Calculated properties

SrCu3O4 (Pm-3n) was studied in r2SCAN+U, where its theoretical minimum direct energy gap equals 1.13 eV. Within r2SCAN+rVV10, Pt17P22 (C2/c) (without spin polarization) is found to have a heat of formation of -0.64 eV atom⁻¹. a (201)-oriented RbBaHgSb surface (P4/nmm) was studied in DFT (r2SCAN), where its surface formation energy equals 0.35 J/m2. Within derived from a Pourbaix diagram (r2SCAN, with tabulated energies of ions and oxides), CoAs2 (Pa-3) is found to have a maximum Pourbaix decomposition energy per Co atom at pH 0 from −0.2 to 0.2 V of 1.98 eV. K2BaCu4F16 (P422) was studied in DFT (r2SCAN), where its net spin moment equals 0.00 μ_B/atom. CsFeO2 (C2) was studied in r2SCAN+U, where its net spin moment equals 0.00 μ_B/atom. Within DFT (PBEsol), a (001)-oriented Mg2Pd2H surface (Cmce) is found to have a surface formation energy of 1.23 J/m2. PdTe2 (P-3m1) was studied in DFT (PBEsol), where its center of gravity of the occupied Pd d-projected DOS equals -3.69 eV. Experimentally, VS (Pnma) has a volume of 14.11 Å³/atom (diffraction). VS (Pnma) was studied in DFT (PBEsol), where its V/N equals 13.0 Å³ per atom. Within DFT (r2SCAN), Cu5NbO4 (P4/n) is found to have a heat of formation of -0.94 eV atom⁻¹. RhZn (Pm-3m) was studied in DFT (r2SCAN), where its crystal density equals 10.50 g/cm3, its decomposition energy (negative if stable) equals -40 meV atom⁻¹, its E_coh equals 3.89 eV atom⁻¹ and its density of states at the Fermi energy equals 0.47 per eV per atom. FeSc2AlO6 (P-6m2) was studied in hybrid DFT (HSE06), where its site magnetic moment (max.) equals 3.83 Bohr magnetons, its magnetisation μ0M equals 0.00 T and its energetic preference for ferromagnetism over the lowest-lying alternative ordering equals -229 meV per magnetic atom. Within DFT (r2SCAN), InThMo2N5 (P4/mmm) (remark: the magnetic order is undecided) is found to have a site magnetic moment (max.) of 0.32 Bohr magnetons, a magnetisation μ0M of 0.00 T, a magnitude of the spin polarisation of the Fermi-level density of states of 0.00 % and an energetic preference for ferromagnetism over the lowest-lying alternative ordering of -4 meV per magnetic atom. CuTiSbS4 (P2_1/m) was studied in r2SCAN+rVV10, where its crystal density equals 4.16 g/cm3, its decomposition energy (negative if stable) equals 63 meV atom⁻¹ and its E_coh equals 4.24 eV atom⁻¹. Sr3Nb2O8 (R-3m) was studied in r2SCANh, where its theoretical minimum direct energy gap equals 5.82 eV, its crystal density equals 4.72 g/cm3 and its decomposition energy (negative if stable) equals 65 meV atom⁻¹. CrSnSeO4 (P1) was studied in r2SCAN+U+rVV10, where its site magnetic moment (max.) equals 2.40 Bohr magnetons, its magnetisation μ0M equals 0.00 T and its energetic preference for ferromagnetism over the lowest-lying alternative ordering equals -56 meV per magnetic atom.